DFT results

## ordered Cd0.4Zn0.6Te in #119
GGA-PBEsol results
θ_D from the mean sound velocity: 193.8 K

## TlLaTe2 in #166
optB88-vdW results
θ_D from the mean sound velocity: 160.9 K

## MgSiN2 in #8, on the lattice of MgGeN2
r²SCAN results
θ_D from the mean sound velocity: 850.9 K
expt.: unstrained MgSiN2 (Pna21): Debye temperature = 900 K (polycrystal, from elastic constants)

## SiGe7 in P-4m2
GGA-PBEsol results
θ_D from the mean sound velocity: 372.5 K

## NiTa5 in #12
EAM (force field) results
θ_D from the mean sound velocity: 239.8 K

## CuCoP in #216, on the lattice of CoCuAs
r²SCAN results
θ_D from the mean sound velocity: 426.3 K

## PdRb2S2 in #36
r²SCAN results
θ_D from the mean sound velocity: 184.2 K

## HfAlScMgO6 in #146
r²SCAN results
θ_D from the mean sound velocity: 619.1 K